SnI4 (Pa-3): theory against experiment

### Formation energy
| source | value | notes |
|---|---|---|
| lab | -214.3 kJ/mol, or -0.4442 eV/atom | formation enthalpy, 298 K |
| lab | -215.3 kJ/mol, or -0.4463 eV/atom | formation enthalpy |
| HSE06+D3 | -0.395 eV/atom | calculated |

### Density
| source | value | notes |
|---|---|---|
| lab | 4.473 g/cm³ | cubic, 273 K |
| lab | 4.46 g/cm³ | cubic, 298 K |
| lab | 4.47 g/cm³ | 273 K |
| HSE06+D3 | 4.9 g/cm³ | calculated |

### Volume
| source | value | notes |
|---|---|---|
| lab | 46.07 Å³/atom | diffraction |
| HSE06+D3 | 42.44 Å³/atom | calculated |